Calculated properties

stishovite (SiO$_2$) by r2SCAN+D3(BJ) → calculated bandgap 5.96 eV [measured: optical gap 8.75 eV (single crystal, 290 K, optical absorption threshold)]
InGaSeTe [Cm] by optB86b-vdW → calculated bandgap 0.23 eV
HfTaZr2Nb4W4 [Pmm2] by DFT-PBE → calculated bandgap 0.00 eV
tetragonal Sc$_3$AlN$_4$(100) [I4/mmm], 4.4 Å film by DFT-r2SCAN → calculated bandgap 1.32 eV
AlAs(110), 8.1 Å film by DFT-PBE → calculated bandgap 1.16 eV [measured: bulk AlAs (F-43m): band gap 2.13 eV (indirect)]
cubic RbNaTiF$_6$ [F-43m] by DFT-HSE06 → calculated bandgap 6.95 eV
monoclinic SiGe [P2$_1$] by DFT-PBEsol → calculated bandgap 0.22 eV [measured: Si0.5Ge0.5 (alloy, amorphous): optical gap 1.45 eV (film, hydrogenated a-Si,Ge:H, about 50 at.% Ge, glow discharge, Tauc plot)]
SnPbS2 [P4/mmm], (110) surface, 11.8 Å film by DFT-HSE06 → calculated bandgap 1.54 eV [measured: bulk SnPbS2 (Pnma): optical gap 1.05 eV]
KPd2O3 [R-3m] by DFT-PBEsol → calculated bandgap 0.29 eV
monoclinic ZrTiO$_4$(100) [C2/m], 12.1 Å film by WC → calculated bandgap 3.09 eV [measured: bulk ZrTiO4 (alloy, Pbcn): band gap 3.65 eV (diffuse reflectance at room temperature)]
MnSeO3 [Pnma] by DFT (LDA) (remark: not the ground state) → calculated bandgap 1.22 eV
tetragonal MoWO$_6$ [P4mm] by DFT-r2SCAN → calculated bandgap 0.47 eV
CsO3Cl [Pmn21], (100) surface, 9.8 Å film by DFT-r2SCAN → calculated bandgap 5.78 eV
orthorhombic Nb$_2$AsP(010) [Imm2], 8.4 Å film by DFT (LDA) → calculated bandgap 0.00 eV
monoclinic WMoO$_4$ [Cm], 2D sheet, 2 layers by r2SCAN+D3(BJ) → calculated bandgap 1.05 eV
tetragonal TiAu$_3$(100) [I4/mmm], 6.4 Å film by DFT-PBEsol → calculated bandgap 0.00 eV
trigonal AuAlTe$_2$(11-20) [P3m1], 6.6 Å film by DFT-PBEsol → calculated bandgap 0.47 eV
orthorhombic GeSiO$_4$(110) [C222$_1$], 10.0 Å film by HSE06@PBE → calculated bandgap 5.68 eV
monoclinic HfTiN$_2$Cl$_2$ [P2$_1$/m], 2D sheet, 1 layer by DFT-HSE06 → calculated bandgap 2.20 eV
tetragonal Cs$_2$RbGa$_9$ [I-4m2] by HSE06@PBE (remark: doubtful: the k-points may have missed a band edge, or a crossing of bands) → calculated bandgap 0.37 eV
orthorhombic Hf$_2$CSi(100) [Imm2], 7.7 Å film by DFT-r2SCAN → calculated bandgap 0.00 eV
monoclinic CdMgZn$_2$S$_3$Se [Cm] by DFT-HSE06 → calculated bandgap 2.87 eV
YInN2 [I41/amd] by DFT (LDA) → calculated bandgap 1.08 eV
MgAl [P2/m] by DFT-PBEsol → calculated bandgap 0.00 eV [measured: MgAl (phase not stated): band gap 0 eV (metallic, no gap)]
InGaO$_3$, (100)-oriented film, about 13 Å thick (on the ordered crystal's own axes), with Al for the outermost In by DFT-PBEsol → calculated bandgap 1.97 eV
monoclinic Cu$_2$Ni$_3$Sn$_2$(001) [C2/m], 14.5 Å film by DFT-PBE → calculated bandgap 0.00 eV
L11 PtCu(11-20), 4.1 Å film by DFT (LDA) → calculated bandgap 0.00 eV
MgZn2Cd3O6 [P3m1] by HSE06@PBE → calculated bandgap 1.62 eV
orthorhombic LaSO(110) [Cmce], 10.9 Å film by DFT-PBE → calculated bandgap 1.80 eV [measured: bulk LaSO (Cmce): band gap 2.56 eV (powder, diffuse reflectance)]
cubic GaN(110), 6.4 Å film by HSE06@PBE → calculated bandgap 2.80 eV [measured: bulk GaN (cubic, F-43m): band gap 3.3 eV]
trigonal CaZn$_2$As$_2$(10-11) [P-3m1], 6.4 Å film by HSE06@PBE → calculated bandgap 1.63 eV
rock salt SiC(001) [Fm-3m], 4.1 Å film by DFT-r2SCAN → calculated bandgap 0.00 eV [measured: bulk SiC (4H, P63mc): band gap 3.2 eV (scanning tunnelling spectroscopy)]